First-principles data

We ran r2SCAN on Al5P4As (#44) (at 8 GPa) (remark: without LO-TO splitting) and found that its highest Γ-point phonon frequency is 495 cm⁻¹.
We ran r2SCAN on YRu2P2 (#139) (in the ScRu2P2 lattice) (remark: without LO-TO splitting) and found that its highest Γ-point phonon frequency is 493 cm⁻¹.
When PbSi7C2Ge6 (#44) is calculated with r2SCAN (remark: without LO-TO splitting), the highest Γ-point phonon frequency is 631 cm⁻¹.
When NiZn2Si (#139) is calculated with PBEsol (remark: without LO-TO splitting), the highest Γ-point phonon frequency is 290 cm⁻¹.
We ran MACE-MPA-0 (machine-learned potential) on KAuP2 (#8) (remark: without LO-TO splitting) and found that its highest Γ-point phonon frequency is 380 cm⁻¹.
When ZnY2GeO6 (R-3) is calculated with PET-OMat-S (machine-learned potential) (remark: without LO-TO splitting), the highest Γ-point phonon frequency is 658 cm⁻¹.
When KRhSe2 (#160) ((0001) biaxial strain, ε = +1.5%) is calculated with PBEsol (remark: without LO-TO splitting), the highest Γ-point phonon frequency is 233 cm⁻¹.
We ran r2SCAN on Nb2GaC MAX phase (P63/mmc) (+2.4% biaxial strain in the (10-10) plane, other dimensions held) (remark: without LO-TO splitting) and found that its highest Γ-point phonon frequency is 618 cm⁻¹.
We ran r2SCAN+D3(BJ)-ATM on LuNbO4 (#14) (remark: without LO-TO splitting) and found that its highest Γ-point phonon frequency is 825 cm⁻¹.
We ran r2SCAN on BaMnAs (P4/nmm) (remark: doubtful: it relaxed to a cell whose proportions differ from the given one's by over 8%; without LO-TO splitting) and found that its highest Γ-point phonon frequency is 205 cm⁻¹.
When Ga2B4As3Sb3 (P3m1) is calculated with PBEsol (remark: doubtful: the smearing may have much effect on the result; without LO-TO splitting), the highest Γ-point phonon frequency is 645 cm⁻¹.
When Ti3MoCu2 (#164) is calculated with PBEsol (remark: without LO-TO splitting), the highest Γ-point phonon frequency is 250 cm⁻¹.
We ran SevenNet-l3i5+D3(BJ) (machine-learned potential) on BiNO2F6 (#65) (at 1.5 GPa) (remark: without LO-TO splitting) and found that its highest Γ-point phonon frequency is 2497 cm⁻¹.
We ran PBEsol on HgZnTe2 (#122) (at 4.5 GPa) (remark: without LO-TO splitting) and found that its highest Γ-point phonon frequency is 215 cm⁻¹.
We ran rev-vdW-DF2 on N (#194) (uniaxial strain ∥ [11-20]: +4.5%) (remark: without LO-TO splitting) and found that its highest Γ-point phonon frequency is 2366 cm⁻¹. In experiments on unstrained N2 (Pa-3), the highest zone-centre phonon is 2328 cm⁻¹ (Raman).
We ran PBEsol on HgMoO4 (C2/c) (+1.6% uniaxial strain along [100]) (remark: without LO-TO splitting) and found that its highest Γ-point phonon frequency is 905 cm⁻¹.